DFT results

At the DFT-LDA level, orthorhombic perovskite calcium iridate (0 0 1) (7.9 Å film) shows a calculated energy gap of 0.0 eV. Experimentally, bulk CaIrO3 (post-perovskite, Cmcm) has a band gap of 0.34 eV (resistivity).
According to GGA-PBEsol, In4Sn (0 0 1) (P4/nbm, tetragonal) (13.1 Å film) has a surface energy σ of 0.5 J/m2.
According to DFT-LDA, a lead-for-indium substitution (PbIn) in Ti3Ir4In (P4/mmm, tetragonal) (1 in 4) has an electronic density of states near the Fermi level (within about 0.4 eV) of 0.721 states/eV per atom.
According to r²SCAN, an iridium-for-platinum substitution (IrPt) (site 3 of 3) in Th3Pt4 (R-3, rhombohedral) (12.5% Ir) has an electronic density of states near the Fermi level (within about 0.4 eV) of 0.613 states/eV per atom.
According to HSE, V3Mo4 (R-3, rhombohedral) has an electronic density of states near the Fermi level (within about 0.4 eV) of 0.581 states/eV per atom.
According to HSE, the (100) surface of Cs2AuMnBr6 (I4/mmm) (7.7 Å film) has an electron affinity χ of 5.2 eV.
According to TPSS, Hf4Fe4Ir2Rh2AlIn3 (Fmm2, orthorhombic) has a calculated energy gap of 0.0 eV.
At the MACE-MPA-0 (machine-learned potential) level, HfCrSi (Pnma, orthorhombic) (remark: doubtful: it relaxed to a cell whose proportions differ from the given one's by over 8%) shows a ΔH_f of -0.6 eV/atom.
At the HSE level, a neutral missing oxygen atom (VO) in KLuO2 (R-3m, rhombohedral) (28-atom cell, from the pure elements) (remark: doubtful: it includes the strain energy of another functional's geometry) shows a defect formation enthalpy ΔH_f of 6.8 eV.
At the TASK level, CsMgP (P4/nmm, tetragonal) (remark: doubtful) shows a directionally averaged hole effective mass (harmonic mean) of 1.009 m₀.
At the DFT-LDA level, a (11-20) slab of InAl2NAs2 (about 8 Å thick (on the ordered crystal's own axes), with P for the outermost As) shows an ionization potential of 5.5 eV.
According to r²SCAN, U2TlSe6 (1 0 0) (Immm, orthorhombic) (3.9 Å film) has a surface energy σ of 0.6 J/m2.
At the r²SCAN level, an iron-for-chromium substitution (Fe_Cr) in V3Cr (P4/mmm, tetragonal) (1 in 8) shows a substitution energy E_sub of -0.5 eV.
At the DFT-LDA level, a chromium-for-germanium substitution (CrGe) in GeCu2O4 (C2/c, monoclinic) (1 in 4) shows a total spin magnetic moment of the cell of 0.007 μB and a largest single-site spin moment (m_max) of 0.276 μB.
According to MACE-MPA-0+D3(BJ) (machine-learned potential), a neutral missing gallium atom (VGa) (site 3 of 5) in In3Ga5Se8 (P3m1, trigonal) (64-atom cell, from the pure elements) has a defect formation enthalpy ΔH_f of 1.9 eV.
At the GGA-PBEsol level, UIrSn (P-62m, hexagonal) shows an a-axis lattice constant of 7.259 Å, a c-axis length of 4.024 Å, a density ρ of 14.89 g/cm³, a nearest-neighbor distance averaged over all atoms of 2.814 Å and a minimum distance between any two atoms of 2.726 Å. Experiment gives it a = 7.375, c = 4.01 Å (Fe2P type, X-ray diffraction).
At the GGA-PBEsol level, CuZn2Al (1 0 0) (I4/mmm, tetragonal) (3.8 Å film) shows an electron work function of 4.3 eV.
According to PET-MAD-S 1.6 (machine-learned potential), neutral antisite zinc on the titanium sublattice (ZnTi) (site 1 of 2) in Ti4Pd5Zn (P4/mmm, tetragonal) (40-atom cell, from the pure elements) has a defect formation enthalpy ΔH_f of 0.0 eV.
At the mBEEF level, Zr2Ag3PdSn2 (Pn-3m) shows a V/N of 19 Å³/atom.
At the HSE level, a neutral missing aluminum atom (VAl) in LiAlSe2 (lithium aluminum selenide) (Pna2_1, orthorhombic) (32-atom cell) shows a calculated maximum bandgap in the neighbourhood of the Fermi energy of 1.413 eV, a calculated energy gap between occupied and unoccupied states of 0.993 eV, a total spin magnetic moment of the cell of 1 μB and a largest single-site spin moment (m_max) of 0.289 μB. As measured, undoped LiAlSe2 (Pna21) has a band gap of 3.6 eV (powder, optical band gap).
At the GGA-PBEsol level, Sc2Zn3Si (Fmmm, orthorhombic) shows a ΔH_f of -0.5 eV/atom.
At the TM level, NiSbO2 (1 1 0) (C222_1, orthorhombic) (8.8 Å film) shows a net spin moment of 0.3 μ_B/atom.
At the HSE12 level, a (0 0 1)-oriented surface of LuNbO4 (lutetium niobate) (C2/m, monoclinic) (13.5 Å film) shows a calculated minimum direct band gap of 5.717 eV.
At the rMS-RPBEl level, a (001) slab of LaAlGe2 (about 7 Å thick (on the ordered crystal's own axes), with Sn for the outermost Al) shows a calculated energy gap of 0.0 eV.